Simulation summary

According to r2SCAN, a neutral oxygen-site vacancy (site 6 of 6) in AgLuO12V4 (P-1) (36-atom supercell) has a net magnetic moment of the simulation cell (spin only) of 2 Bohr magnetons and a maximum site-projected spin moment of 1.083 Bohr magnetons.
At the revPBE level, Sn substituting for Al (4-fold site) in a sheet of CuAl2S4 (1 in 8) (remark: doubtful: it includes the strain energy of another functional's geometry) shows an energy of substitution of 2.35 eV.
According to LDA, the (111) LuMg3 surface (Pm-3m) (film thickness 13.0 Å) has a work function of 3.71 eV.
At the HSE06@PBE level, the (010) Ge3Si surface (Imm2) (film thickness: 19.6 Å, termination: H) shows a calculated smallest valence-to-conduction band gap at the same k-point of 0.884 eV.
At the LDA level, PbSnO2 (P4mm) shows a calculated widest band gap in the vicinity of the Fermi level of 0.602 eV and a calculated E_gap (HOMO-LUMO) of 0.602 eV.
At the PET-OMAD-S (machine-learned potential) level, the (010) HfN2Zr surface (C2/m) (film thickness 8.0 Å) shows a γ_surf of 2.81 J/m2.
According to r2SCAN, iodine replacing tellurium in Cd5S3SeTe (R3m) (substituted fraction x = 1/4) (remark: doubtful: it includes the strain energy of another functional's geometry) has an energy of substitution of 0.52 eV.
At the PBEsol level, the (11-20) surface of silver subfluoride (Ag2F) (P-3m1) (4.4 Å film) shows an electronic DOS in a window of about ±0.2 eV centered on the Fermi energy of 0.251 states/eV per atom.
According to SCAN, the (100) hafnium germanate surface (Cmmm) (film thickness 12.9 Å) has an electron affinity of 6.51 eV.
According to r2SCAN+rVV10, a 2D form of GeSb4Se8Sn (C2/m) (2-layer) has an E_vac − E_VBM of 5.34 eV.
According to r2SCAN+D3(BJ)-ATM, MgO3Zn2 (P3m1) has a volume per atom of 11.7 Å3/atom.
At the r2SCAN level, the (100) O4TiV surface (I-4m2) (film thickness 5.6 Å) (remark: doubtful) shows an electron affinity of 4.80 eV.
At the PET-MAD-S 1.6+D3(BJ) (machine-learned potential) level, Cd3HgS3Se (Pm) shows a formation enthalpy of -0.68 eV per atom.
According to PBE, NaTaO3 (R3c) has a volume per atom of 12.2 Å3/atom. Experimentally, NaTaO3 (Pnma) has a volume of 11.74 Å³/atom (diffraction).
At the PBEsol level, the (010) PtSi2Zr surface (Pmc2_1) (film thickness 6.9 Å) shows a γ_surf of 2.50 J/m2.
At the PBE level, a neutral phosphorus-site vacancy in zinc-blende aluminium phosphide (54-atom supercell) shows a net magnetic moment of the simulation cell (spin only) of 0.926 Bohr magnetons and a maximum site-projected spin moment of 0.045 Bohr magnetons.
At the HSE06 level, Ba2O8Pt3 (R-3m) shows a calculated energy band gap of 1.87 eV.
At the MACE-MPA-0+D3(BJ) (machine-learned potential) level, Ta substituting for W (next to 6 Se) in W2Se3Te (P3m1) (1 in 8) shows an energy of substitution of -1.09 eV.
At the PBE level, the (100) lithium iron arsenide surface (P4/nmm) (film thickness 9.3 Å) (remark: doubtful) shows a γ_surf of 1.41 J/m2.
According to r2SCAN, the (110) zinc-blende gallium(III) arsenide surface (F-43m) (film thickness 10.2 Å) has an E_vac − E_VBM of 5.17 eV. Measurements on it find an ionisation energy of 5.5 eV (zinc blende, single crystal, (110) face, cleaved in UHV).
At the MACE-MPA-0 (machine-learned potential) level, tantalum(V) oxide (Pbam) (remark: doubtful: it relaxed to a cell whose proportions differ from the given one's by over 8%) shows a bulk modulus of 41 GPa.
According to PBE+D3(BJ), a 2D form of SSe3Sn2 (Pm) (1-layer-thick film) (remark: doubtful) has an electron affinity of 5.31 eV.
According to PBE, AlGa3In2P6 (Pm) has a directionally averaged hole effective mass (harmonic mean) of 0.195 m_0 and an E_mix (ref. Ga5AlP6 and In5AlP6, both Pm) of 17.06 meV atom⁻¹.
According to PBEsol, the (10-10) LuY surface (R-3m) (film thickness 4.0 Å) has a calculated energy band gap of 0.00 eV.